r2SCAN run on orthorhombic TiLi2TeO6 (Pnn2) finished: net magnetic moment μ = 0.0 μB/atom
HSE06 run on monoclinic VSnO2 (C2/m) finished: computed band gap = 0.0 eV
r2SCAN+U run on monoclinic IrSc2NiO6 (P21/c) finished: volume per atom = 10 Å³/atom
r2SCAN+rVV10 run on Cs6InAs3 (P21/m) finished: volume per atom = 39 Å³/atom; vs expt.: volume = 39.83 Å³/atom (diffraction)
r2SCAN+rVV10 run on rhombohedral NaK4Cl5 (R-3m) finished: volume per atom = 28 Å³/atom
r2SCAN run on trigonal strontium nickel niobate (P-3m1) finished: ρ_calc = 5.67 g/cm³, energy above the convex hull of competing phases = -28 meV per atom, energy of cohesion = 6.19 eV/atom
r2SCAN+rVV10 run on AgMg2GaTe4 (I-4) finished: K0 = 43 GPa
HSE06 run on elpasolite Cs2LiYCl6 (Fm-3m) finished: computed band gap = 6.3 eV; vs expt.: band gap = 7.5 eV (estimate from optical spectroscopy)